Compound  Space group  System  Functional  Volume [Å³ per atom]  lab value
rock-salt hafnium monocarbide  -  +1% biaxial strain in the (001) plane  PBEsol  12  -
Sr2Pb2O3S  Fmm2, #42  -1.6% biaxial strain in the (001) plane  rev-vdW-DF2  21  -
Ti2HgO2  P4mm, #99  -  PBE  18  -
h-boron nitride  P63/mmc, #194  -1% biaxial strain in the (0001) plane  rev-vdW-DF2  9  unstrained BN (P63/mmc): volume = 9.04 Å³/atom (diffraction)
rock-salt tin monotelluride  Fm-3m, #225  -  LDA  31  volume = 31.45 Å³/atom (diffraction)
WGeSi  I4mm  -  PBE  15  -
hexagonal close-packed osmium  -  -  PBEsol  14  volume = 13.98 Å³/atom (diffraction)
Pb3SnTe4  P4/mmm  +1.2% biaxial strain in the (001) plane  PET-OMAD-S (machine-learned potential)  34  -
ordered Ga0.5Al0.5N  P3m1, #156  +3% biaxial strain in the (0001) plane  PBEsol  11  -
Sb2Se2Te  R3m, #160  +2% biaxial strain in the (0001) plane  PBE+D3(BJ)  28  unstrained Sb2Se2Te (R3m): volume = 28.79 Å³/atom (diffraction)
bcc elemental iron  -  -  LDA  10  volume = 11.77 Å³/atom (300 K, diffraction)
Co2NiSi6  I4/mmm, #139  -  GFN1-xTB (tight binding)  14  -